According to LDA, beta-Fe2PO5 (at p = 5 GPa) has an electronic density of states near the Fermi level (within about 0.4 eV) of 0.554 states/eV per atom and a largest local spin magnetic moment μ_spin of 3.826 μ_B. Experimentally, Fe2PO5 (Pnma) at ambient pressure has an ordered moment of 4.22 μB (for Fe, the larger of two iron sites, at 12.1 K).
According to WC, Fe5CoB6 in Amm2 (+1.2% biaxial strain in the (100) plane) has an electronic density of states near the Fermi level (within about 0.4 eV) of 0.720 states/eV per atom, a spin polarisation in the vicinity of the Fermi level of -41.01 % and a largest local spin magnetic moment μ_spin of 1.591 μ_B.
At the LAK level, NbW2CN2 in P3m1, No. 156 (at p = 8 GPa) shows an electronic density of states near the Fermi level (within about 0.4 eV) of 0.497 states/eV per atom.
At the r2SCAN level, NiIn2S4 thiospinel shows an electronic density of states near the Fermi level (within about 0.4 eV) of 0.395 states/eV per atom, a spin polarisation in the vicinity of the Fermi level of -88.45 % and a largest local spin magnetic moment μ_spin of 1.312 μ_B.